First-principles data

Compound  Symmetry  System  Functional  Remark  Result  experiment
BaAuIn  P$\bar{6}$m2, no. 187  -  DFT (r2SCAN)  -  min. optical phonon freq. at Γ (imag. as negative) 64.97 cm-1  -
Ta$_2$Se  P4/nmm, no. 129  +0.8% uniaxial deformation along [100]  rVV10  without LO-TO splitting  maximum zone-center phonon frequency (no LO-TO splitting) 204 cm-1  -
NaBaAs  F$\bar{4}$3m, no. 216  -  SCAN0  -  calculated min. direct gap 3.005 eV  -
ThSi2-type yttrium disilicide  I4$_1$/amd, no. 141  +0.5% biaxial strain parallel to (001)  HISS  -  calculated band-gap energy 0.00 eV  unstrained YSi2 (phase not stated): band gap 0 eV (metallic, no gap)
ZnCdHg$_2$Te$_4$  P$\bar{4}$2m, no. 111  -  hybrid DFT (HSE06)  -  calculated band-gap energy 0.81 eV  -
Ga$_7$AlN$_4$P$_4$  P3m1, no. 156  -  PET-OMat-S (machine-learned potential)  -  C$_{44}$ 50.49 GPa; Poisson's ratio (Voigt–Reuss–Hill average) 0.259; Vickers hardness (empirical model) 8.757 GPa; polycrystalline longitudinal sound velocity 6.265 km s⁻¹; polycrystalline transverse sound velocity 3.575 km s⁻¹; Debye temperature from elastic wave velocities 470.4 K  -
ZnTe (zinc telluride)  I4/m, no. 87  -  RS-DDH+SOC  -  calculated min. direct gap 2.012 eV  ZnTe (F-43m): band gap 2.26 eV
KLaTi$_2$O$_6$  C2/m, no. 12  +1% uniaxial deformation along [010]  DFT-PBEsol  without LO-TO splitting  maximum zone-center phonon frequency (no LO-TO splitting) 827 cm-1  -
MgCd2S2Se  Imm2  -  PET-MAD-S 1.6 (machine-learned potential)  -  average volume per atom 25.6 Å³/atom  -
CaLaPdAg  Amm2, no. 38  -  TPSS  -  density of states within about 0.2 eV of the Fermi energy 0.703 states/eV per atom; mean Fermi speed 4.012 10⁵ m/s  -
B$_3$N$_2$As  C222, no. 21  -  AFQMC  -  cohesive energy 5.362 eV/atom  -
MnFe2Pt  R-3m  -  MACE-MPA-0 (machine-learned potential)  not the ground state  G$_{Hill}$ 64.94 GPa; polycrystalline Young's modulus (Hill) 169.2 GPa; C$_{11}$ 293.4 GPa; C$_{12}$ 96.75 GPa; C$_{13}$ 58.66 GPa; C$_{33}$ 273.5 GPa  -
MgCd$_6$Se$_6$Te  R3m, no. 160  -  DFT-PBEsol  -  Debye temperature from elastic wave velocities 182.2 K  -
Mn$_3$FeRh$_2$  P4/mmm, no. 123  -  SevenNet-0 (machine-learned potential)  -  bulk modulus K 210 GPa  -
Mg$_2$CuInSe$_4$  Cm, no. 8  -  PBEsol+D3  doubtful: it includes the strain energy of another functional's geometry  E$_{form}$ -0.78 eV/atom  -
BaMgNa$_2$V$_2$O$_8$  P$\bar{3}$, no. 147  -  DFT-PBEsol  -  calculated band-gap energy 3.94 eV  -
infinite-layer CaFeO$_2$  P4/mmm, no. 123  -  DFT (r2SCAN)  -  magnetic moment 0.88 μB per atom  -
TbSCl  P4/nmm  -  DFT-PBEsol  -  magnetic moment 2.00 μB per atom  -
VTiRh$_6$  P4/mmm, no. 123  -  PET-MAD-S 1.6 (machine-learned potential)  -  G$_{Hill}$ 131.2 GPa; polycrystalline Young's modulus (Hill) 329.6 GPa; C$_{11}$ 423.4 GPa; C$_{12}$ 85.69 GPa; C$_{13}$ 166.5 GPa; C$_{33}$ 347.2 GPa  -
MgYScNi2  I-4m2  -  hybrid DFT (HSE06)  -  E$_{form}$ -0.26 eV/atom  -
MgCdPbZnSe$_4$  I$\bar{4}$, no. 82  -  hybrid DFT (HSE06)  -  calculated min. direct gap 2.827 eV  -
BaTa2F6  P-31m  -  hybrid DFT (HSE06)  -  calculated band-gap energy 0.61 eV  -
Sr2CuO3  Immm  +2% uniaxial strain along [001]  MS1  -  density of states within about 0.2 eV of the Fermi energy 0.120 states/eV per atom; energy difference ΔE with respect to the unstrained lattice 2.374 meV per atom; stress along the uniaxial loading direction (positive for tension) 2.809 GPa  -
Mg$_3$HgTe$_4$  P$\bar{4}$3m, no. 215  under 6 GPa  hybrid DFT (HSE06)  -  calculated band-gap energy 2.19 eV  -